When Ba2FeVO6 in Pmm2 is calculated with r²SCAN, the magnetic moment per atom is 0.5 Bohr magnetons per atom. When HfSi5C4Ge2 in Pmm2 (+1.6% biaxial strain in (100), no Poisson relaxation) is calculated with GGA-PBE, the D(E) averaged from about 0.4 eV below to about 0.4 eV above EF is 0.189 states/eV per atom and the average in-plane stress (σxx + σyy)/2 (tensile > 0) is 4.914 GPa. When HfZrW2Cr2 in Imm2 is calculated with LAK, the D(E) averaged from about 0.2 eV below to about 0.2 eV above EF is 0.457 states/eV per atom. We ran GGA-PBEsol on NiAs-type NiSe (at 3 gigapascals) and found that its cell length a is 3.628 Å, its unit-cell parameter c is 5.063 Å, its ρ is 7.921 g/cc, its average nearest-neighbour interatomic distance is 2.447 Å and its average Ni-site bond length (8 nearest neighbors) is 2.468 Å. As measured, NiSe (NiAs type, P63/mmc) at ambient pressure has a = 3.66, c = 5.33 Å (composition may deviate from nominal). As measured, NiSe (hexagonal, P63/mmc) at ambient pressure has a density of 7.2 g/cm³ (298 K). We ran PET-OMAD-S (machine-learned potential) on ScYAlN3 in P3m1 and found that its C44 is 22.21 GPa. When a sheet of InB2N3 is calculated with LDA, the calculated direct band gap is 3.358 eV. When SrPbO2 in R-3m (at 4 GPa) is calculated with GGA-PBEsol, the average volume per atom is 17 Å^3/atom. When TiZrGe2 in P-6m2 is calculated with GGA-PBEsol, the ρ is 6.774 g/cc, the average nearest-neighbour interatomic distance is 2.751 Å, the cell length a is 3.047 Å, the unit-cell parameter c is 8.669 Å and the average Zr-site bond length (12 nearest neighbors) is 2.961 Å. When Zn2SeTe in P3m1 (at 2 GPa) is calculated with PW91 (remark: without LO-TO splitting), the highest-frequency Γ mode without LO–TO splitting is 236 1/cm. We ran GGA-PBEsol on HfTi3Si4 in Pm ((001)-plane biaxial strain: -0.5%) and found that its cell length a is 5.010 Å, its b-axis length is 3.636 Å, its unit-cell parameter c is 6.593 Å, its ρ is 6.006 g/cc, its average nearest-neighbour interatomic distance is 2.485 Å and its minimum distance from Ti to its nearest neighbors is 2.539 Å. We ran PET-OMat-S+D3(BJ) (machine-learned potential) on InGaTe2 in P-6m2 and found that its E_form is -0.3 eV/atom. When monoclinic ZrO2 in P21/c (-0.5% biaxial strain in the (010) plane) is calculated with GGA-PBEsol, the calculated direct band gap is 3.593 eV. In experiments on unstrained ZrO2 (monoclinic, P21/c), the smallest direct gap is 5.3 eV (electron energy loss spectroscopy). We ran PET-OMat-S (machine-learned potential) on D023 ZrAl3 in I4/mmm (at 8 GPa) and found that its average volume per atom is 16 Å^3/atom. Experimentally, ZrAl3 (I4/mmm) at ambient pressure has a volume of 17.26 Å³/atom (diffraction). When ScAlN2 in P3m1 (at 20 gigapascals) is calculated with GGA-PBEsol, the ΔV/V is -13.34 %. When Li4TiH4 in I4/m is calculated with GGA-PBEsol, the ρ is 1.513 g/cc, the cell length a is 6.799 Å and the average Ti-site bond length (4 nearest neighbors) is 1.957 Å. When Mo3Re7 in P3m1 is calculated with SevenNet-l3i5 (machine-learned potential), the average volume per atom is 16 Å^3/atom.